crystal	symmetry	system	experiment	functional	remark	result
SnHf2GeO8	Immm	-	-	PBEsol	-	mean electron effective mass 0.31 electron masses
TiHfC2	R-3m	-	-	LDA	-	lattice constant a 3.137 Å; lattice constant c 15.29 Å
PbSn2GeSi8	Cm	-	-	GFN1-xTB (tight binding)	-	bulk modulus 69 GPa
Ga3AlAs2Bi2	Cm	-	-	PET-MAD-S 1.6+D3(BJ) (machine-learned potential)	-	lowest optical phonon at the zone centre (negative if imaginary) 41.50 cm⁻¹
NiAs-type CrTe (11-20)	-	4.0 Å thin film	-	PBE	doubtful	density of states within about 0.4 eV of the Fermi level 0.680 states/eV per atom; spin polarisation near the Fermi level 90.22 %
VWS2Se2	P-6m2	P_Se, 1/8 substitution	-	PBE+D3(BJ)	-	lattice constant a 3.195 Å; lattice constant c 12.24 Å; mean distance from the doped site to its 3 nearest neighbours 2.328 Å; change in volume per atom -1.200 %
SbPO4	P21/m	-	-	SevenNet-0+D3(BJ) (machine-learned potential)	-	volume 13.5 Å³ per atom
rutile VO2	P42/mnm	-	volume 9.77 Å³/atom (diffraction)	PBEsol	-	volume 9.6 Å³ per atom
Sn2SiGe3 (11-20)	P3m1	6.3 Å layer with hydrogen surface passivation	-	PBEsol	-	distance between the film's outermost nuclei other than H 4.300 Å; shortest distance between two atoms other than H 2.394 Å
RbC2N3	-	slab model of the (100) surface, thickness of about 9 Å, with substitution of the outermost N by P	-	PBE0@PBE	-	calculated smallest direct gap 4.556 eV
Fe2P-type Pd2Ge	-	-	-	PBEsol	-	density of states within about 0.4 eV of the Fermi level 0.238 states/eV per atom
SnZnN2	R3m	-	-	LDA	-	volume 13.3 Å³ per atom